Simulation summary

HSE06 run on calcium pyroarsenate (Ca2As2O7) (No. 2) finished: lowest photon energy hν with α ≥ 10 μm⁻¹ = 6.569 eV, R(589 nm) = 6.549 %, 589 nm refractive index = 1.688, 589 nm extinction coefficient = 0.000, 193 nm refractive index = 2.053, 193 nm extinction coefficient = 0.101
mBJ run on CaZnO2 (No. 59) finished: computed band gap = 4.48 eV
r²SCAN run on Ti8MoWIr6 (I4/mmm) finished: DOS near E_F (about ±0.4 eV) = 0.839 states/eV per atom
r2SCAN+SOC run on NaUO4 (R-3m) finished: volume per atom = 13.2 Å³/atom; vs measured: volume = 13.28 Å³/atom (diffraction)
LDA run on HgCdTe2 (R3m) finished: volume per atom = 33.8 Å³/atom
BLYP run on MgPdAu6 (No. 139) finished: DOS near E_F (about ±0.2 eV) = 0.294 states/eV per atom
HSE06+D3 run on oxygen (O) (No. 136), pressurized to 2 GPa finished: computed band gap = 3.40 eV
PET-OMat-S (machine-learned potential) run on PdIn5 (No. 123) finished: bulk elastic modulus = 32 GPa
vdW-DF-cx run on Au8Ag3 (No. 12), +1.5% (001) biaxial strain finished: volume per atom = 17.2 Å³/atom
QSGW run on Sc2S2Te (No. 71), +3% (001) biaxial strain finished: computed band gap = 2.55 eV
r²SCAN run on Ba2SbGeAs (P21/m) finished: enthalpy of formation = -0.98 eV atom⁻¹
r2SCAN+D3(BJ) run on Sn4Se5S3 (No. 6) finished: enthalpy of formation = -0.49 eV atom⁻¹
PET-MAD-S 1.6 (machine-learned potential) run on Cd3ZnSSe3 (No. 156) finished: C44 = 14.97 GPa, Voigt-Reuss-Hill Poisson ratio ν_VRH = 0.353, longitudinal wave velocity of the polycrystalline aggregate = 3.773 km/s, S-wave velocity of the polycrystalline material = 1.799 km/s, Debye temperature from elastic constants = 202.3 K
PET-OMat-S (machine-learned potential) run on CoAg6Cu5 (No. 71) finished: bulk elastic modulus = 109 GPa
rVV10 run on C18H4Cl4As4S4 (No. 2) (remark: doubtful: the cells may differ in a second way, such as a distortion that only some of them made, so their differences needn't come from the stated change) finished: computed band gap = 0.78 eV
r²SCAN run on Ti5NbCo6 (No. 71) finished: DOS near E_F (about ±0.4 eV) = 0.817 states/eV per atom, polycrystalline shear modulus in the Voigt-Reuss-Hill approximation = 48.89 GPa, Hill-averaged Young's modulus = 135.5 GPa, Voigt-Reuss-Hill Poisson ratio ν_VRH = 0.385, longitudinal wave velocity of the polycrystalline aggregate = 5.974 km/s, S-wave velocity of the polycrystalline material = 2.580 km/s
r2SCAN+D3(BJ) run on Mg4S2I3Br (Cm) finished: enthalpy of formation = -1.60 eV atom⁻¹
r²SCAN run on Zr6O3N (No. 155), ordered, space group R32, 50% unlike pairs finished: crystallographic density D_x = 7.020 g/cc, average nearest-neighbour interatomic distance = 2.259 Å, unit-cell parameter a = 5.631 Å, c-axis lattice parameter = 31.50 Å
vdW-DF-cx run on C12H10Cl2CdN2O4 (No. 2) (remark: doubtful: it includes the strain energy of another functional's geometry) finished: enthalpy of formation = -0.41 eV atom⁻¹
MGGAC run on UCo4In (No. 216) (remark: doubtful) finished: DOS near E_F (about ±0.2 eV) = 0.933 states/eV per atom, DOS spin polarization near E_F = -34.57 %, maximum site-projected spin moment = 2.519 μB
GGA-PBEsol run on CsTcCl6 (R-3m) finished: volume per atom = 28.4 Å³/atom
GGA-PBEsol run on GaAl4P2As3 (R3m) finished: enthalpy of formation = -0.46 eV atom⁻¹
HSE06 run on RaAgSCl (P4/nmm) finished: computed band gap = 2.33 eV
GW (G0W0@HSE06) run on CrAl (No. 227), -1.5% (110) biaxial strain finished: computed band gap = 1.11 eV